HSEsol predicts that a nanosheet of MoS2 (bilayer, 180° twist, S on top of S) has a calculated VBM–CBM gap of 2.16 eV.

DFT (PBE) gives a nanosheet of WS2 (double layer, interlayer rotation 180°, S at the W top site) an electron affinity χ of 3.73 eV.

PBE+D3 gives a nanosheet of Sb2SeTe2 (remark: doubtful) an E_vac − E_VBM of 5.42 eV.

DFT (PBE) predicts that Cd2MnNiS4 (P3m1) ((2,2) superlattice) has an atomic volume of 22.4 Å³ per atom.

HSE06 hybrid DFT gives ScNbO4 (Cmmm) a calculated VBM–CBM gap of 3.49 eV. Measurements on ScNbO4 (monoclinic wolframite-type, P2/c) find a band gap of 4.8 eV (powder, UV-vis diffuse reflectance).

optB88-vdW gives KLaHf2O6 (Pmm2) an E_f of -3.74 eV atom⁻¹.

DFT-LDA predicts that LuAuSn (P63mc) has an E_f of -0.83 eV atom⁻¹.

DFT (PBEsol) predicts that ThGeTe (I4/mmm) has a C33 of 123.6 GPa, a C44 of 53.98 GPa, a highest Γ-point phonon frequency of the simulation cell of 188.4 1/cm, a Poisson's ratio (Hill) of 0.261, a longitudinal wave speed cL in a polycrystal of 4.040 km/s and a transverse wave speed cT in a polycrystalline solid of 2.296 km/s.